Computed values

compound; symmetry; system; method; remark; result; experimental value
tetragonal AgTlTe2; P4/nmm; -; r2SCAN+rVV10; -; "shear modulus 11 GPa; Young's modulus 30 GPa"; -
orthorhombic ZnNa2Si; Cmcm; -; PBE; -; volume 23.1 Å³/atom; -
orthorhombic Hf2MnSrO6; Pmn2_1; -; r2SCAN+U; -; net moment 0.00 μB/atom; -
orthorhombic VCl2; Pmma; -; r2SCAN+U; -; "density 2.99 g/cm³; energy above competing phases 154 meV/atom"; VCl2 (P-3m1): density = 3.09 g/cm³ (293 K)
fluorite CdF2; Fm-3m; -; r2SCAN0; -; calculated band gap 6.49 eV; band gap = 8.0 eV (approximate)
LaZn2Sb2; P-3m1; no spin; r2SCAN; -; "shear modulus 22 GPa; Young's modulus 60 GPa"; -
orthorhombic Ni11Mg; Immm; -; r2SCAN; -; energy of formation 0.01 eV/atom; -
orthorhombic Al5Os3Co; Cmcm; -; r2SCAN; -; net moment 0.00 μB/atom; -
Gd3Rh2In4; P-62m; -; r2SCAN; -; net moment 0.00 μB/atom; -
tetragonal ReTiPb2O6; I4/m; -; r2SCAN; -; calculated band gap 0.79 eV; -
Na3P; Fm-3m; -; evGW0 from r2SCAN; -; least direct gap by evGW0 2.07 eV; -
Mn2FeTaO6; P1; -; r2SCAN; -; volume 11.1 Å³/atom; -
Rb2PdI5; C2/m; -; r2SCAN; -; "density 4.36 g/cm³; energy above competing phases 9 meV/atom; cohesive energy 2.46 eV/atom"; -
tetragonal Mn2TiGe2; I4/mmm; -; PBE; -; energy of formation -0.17 eV/atom; -
hexagonal Pd2DyB; P6_222; -; PBE; -; energy of formation -0.72 eV/atom; -
rhombohedral BiRbSe2; R-3m; -; a Pourbaix diagram (r2SCAN, with tabulated energies of ions and oxides); -; "largest share of its atoms other than O and H that dissolve or leave as gas at pH 7 from −0.7 to 0.7 V 75 %; volume of the solids with oxygen that it turns into where it is least stable at pH 7 from −0.7 to 0.7 V, over its own 0.0; largest driving force to decompose in water at pH 7 from −0.7 to 0.7 V 0.62 eV per atom"; -
tetragonal BeNiSi; P4/nmm; -; r2SCAN; -; volume 10.6 Å³/atom; -
monoclinic TiCo2I7; C2/m; -; r2SCAN+U+rVV10; -; calculated band gap 1.74 eV; -
triclinic VAl3O6; P-1; -; r2SCAN+U; -; density 4.24 g/cm³; -
Li2SiO3; Aem2; -; r2SCAN; -; net moment 0.00 μB/atom; -
NaTa2S4; Pmm2; -; r2SCAN; -; net moment 0.00 μB/atom; -
hexagonal GaBeGd; P6_3/mmc; -; r2SCAN; -; energy of formation -0.43 eV/atom; -
cubic Rh4Fe3Mn; Im-3m; -; r2SCAN; -; "density 9.68 g/cm³; energy above competing phases -4 meV/atom; cohesive energy 5.18 eV/atom; states at Fermi level 0.41 per eV per atom"; -
cubic NiFe; Pm-3m; -; r2SCAN; -; "density 8.29 g/cm³; energy above competing phases 141 meV/atom; cohesive energy 4.62 eV/atom; states at Fermi level 1.24 per eV per atom"; NiFe (tetrataenite, P4/mmm): density = 8.28 g/cm³
LuUO4; P4/mbm; -; r2SCAN; the magnetic order is undecided; "largest atomic moment 0.90 μB; magnetisation 0.16 T; lead of parallel spins over the best other order 0.0 meV per magnetic atom"; -
Nb2S2F; I4/mmm; -; PBE; -; volume 15.5 Å³/atom; -
double perovskite PtMgLa2O6; -; -; HSE06; -; calculated least direct gap 3.90 eV; -
cubic TaTiBa2O6; Fm-3m; -; r2SCAN; -; "shear modulus 101 GPa; Young's modulus 254 GPa"; -
LaNi2B3; C2/m; no spin; r2SCAN; -; bulk modulus 145 GPa; -
NiTi3Te6; P-31c; no spin; r2SCAN; -; calculated band gap 0.00 eV; -
CaPoF6; Fm-3m; -; HSE06; -; calculated band gap 6.80 eV; -
tetragonal RhFe7; P4/mmm; -; r2SCAN; -; "density 8.41 g/cm³; energy above competing phases 6 meV/atom; cohesive energy 4.84 eV/atom; states at Fermi level 0.63 per eV per atom"; -